Calculated properties

Task: estimate the GGA-PBEsol result for Fe2Si (diiron silicide) (P6_3/mmc) (at a pressure of 6 GPa).
Answer: unit-cell parameter a 3.937 Å, cell parameter along the c axis 4.778 Å, ρ_calc 7.239 g/cm^3, nearest-neighbor distance averaged over all atoms 2.312 Å, shortest bond length from Si to its first coordination sphere 2.273 Å and maximum first-shell Si–neighbour separation r_max 2.568 Å
Measurements on Fe2Si (phase not stated) at ambient pressure find a density of 7 g/cm³.

Q: What does r2SCAN+rVV10 give for alpha-lead tin tetrafluoride?
A: The unit-cell parameter a is 4.263 Å, the cell parameter along the c axis is 10.31 Å, the ρ_calc is 7.120 g/cm^3 and the nearest-neighbor distance averaged over all atoms is 2.271 Å.
Experimentally, it has a = 4.226, c = 11.441 Å (tetragonal, 300 K, neutron diffraction) and a density of 6.57 g/cm³ (tetragonal, X-ray density).

Task: estimate the LDA result for AlSb (aluminium antimonide) (under biaxial strain of -1.5% in the (001) plane).
Answer: volume 28.3 Å^3/atom
As measured, unstrained AlSb (F-43m) has a volume of 28.86 Å³/atom (diffraction).

Task: estimate the GGA-PBE result for TiSiO4 (titanium orthosilicate) (C2).
Answer: calculated smallest direct gap 3.989 eV

Task: estimate the Tersoff (force field) result for ordered Si0.5Ge0.5 (P-6m2) (remark: without LO-TO splitting).
Answer: top zone-centre optical mode 502 1/cm
Experiment gives Si0.5Ge0.5 (diamond-type random alloy, Fd-3m) a highest zone-centre phonon of 490 cm⁻¹ (film, 300 K, Raman scattering).

Task: estimate the r²SCAN result for Ag2InSn (P3m1) (+0.8% biaxial strain in the (0001) plane) (remark: doubtful).
Answer: DOS within ~0.2 eV of EF 0.347 states/eV per atom

Task: estimate the GGA-PBEsol result for LiAg6Cd (P4/mmm) (remark: doubtful).
Answer: volume 16.6 Å^3/atom

Task: estimate the PET-OMAD-S (machine-learned potential) result for ScAl5N6 (R3) (under biaxial strain of +1% in the (11-20) plane).
Answer: volume 11.1 Å^3/atom